First-principles data

DFT (PBEsol) predicts that a (11$\bar{2}$0)-oriented PtBa$_2$ surface (space group R$\bar{3}$m, #166) (13.5 Å slab) has a WF of 2.36 eV.

r2SCAN meta-GGA predicts that W2Co2Cu3Ni (space group Fmmm) has a volume per atom of 12.1 A^3/atom.

r2SCAN meta-GGA predicts that a neutral S vacancy (VS) (site 1 of 2) in Sc$_4$S$_3$ (space group Cmmm, #65) (supercell of 28 atoms, under scandium-rich conditions) has a formation energy of 0.74 eV.

Measurements on H4MnO2Cl2 (C2/m) find a = 7.406, b = 8.803, c = 3.688 Å (298 K, X-ray powder diffraction, on the paper's own axes) and a density of 2.272 g/cm³ (pycnometry). r2SCAN+D3(BJ) gives H4MnO2Cl2 (space group C2/m) (remark: not the ground state) an a-axis length of 7.210 angstrom, a lattice constant b of 8.580 angstrom, a c of 3.655 angstrom, a density of 2.398 g/cc, an average nearest-neighbour interatomic distance of 1.372 angstrom and a β (conventional cell) of 97.63 °.

r2SCAN meta-GGA gives a (001)-oriented NbScGe surface (space group I4/mmm, #139) (22.2 Å slab) a N(E) within ~0.2 eV of E$_F$ of 0.857 states/eV per atom.

HSE06 hybrid DFT predicts that a neutral O vacancy (VO) (site 3 of 3) in MnLiBO$_3$ (space group P$\bar{6}$, #174) (36-site supercell) (remark: not the ground state) has a calculated largest energy gap near the Fermi level of 3.108 eV, a calculated electronic gap between occupied and empty levels of 3.108 eV, a total spin magnetic moment of the cell of 30 Bohr magnetons and a maximum spin magnetic moment on a single atom of 4.439 Bohr magnetons.

HSE06 hybrid DFT gives the (010) surface of BaHOCl (space group Pnma) (4.8 Å film) a calculated energy gap of 5.81 eV.

r2SCAN+rVV10 predicts that a neutral N vacancy (site 1 of 4) in Al2B5N7 (space group Cm) (70-atom cell) has a mean outward relaxation of the nearest neighbours around the defect of -0.031 angstrom and a maximum change in position of a host atom of 0.178 angstrom.

DFT (PBEsol) predicts that a (110)-oriented PdCoFeMn surface (space group P4mm, #99) (5.8 Å slab) has a surface formation energy of 2.19 J/m^2.

HSEsol predicts that a (100) film of CsRbCaCl4 (about 8 Å thick) has an E$_{vac}$ − E$_{VBM}$ of 6.87 eV.

r2SCAN+SOC gives a (11$\bar{2}$0)-oriented ZrHfCN surface (space group P3m1, #156) (6.4 Å slab) a N(E) within ~0.2 eV of E$_F$ of 0.377 states/eV per atom.

HSE06 hybrid DFT gives GaAl$_3$HgSb$_4$Te (space group Pm, #6) a volume per atom of 30.3 A^3/atom.

DFT-LDA predicts that a neutral Te interstitial in Sr3Sb2S4Te2 (space group R-3m) (33-atom cell, from the pure elements) (remark: doubtful: it includes the strain energy of another functional's geometry) has a formation energy of 1.70 eV.

r2SCAN+rVV10 predicts that a Re-for-W substitution (ReW) in WCaO$_4$ (space group C2/c, #15) (1 in every 4 substituted) has a calculated largest energy gap near the Fermi level of 2.910 eV and a calculated electronic gap between occupied and empty levels of 0.855 eV.

HISS predicts that a (110)-oriented NaKRbSb surface (space group F$\bar{4}$3m, #216) (11.5 Å slab) has a CBM depth below vacuum of 1.88 eV.

HSE06 hybrid DFT gives a (111)-oriented MnRb$_2$I$_6$ surface (space group Fm$\bar{3}$m, #225) (12.8 Å slab) a CBM depth below vacuum of 5.85 eV.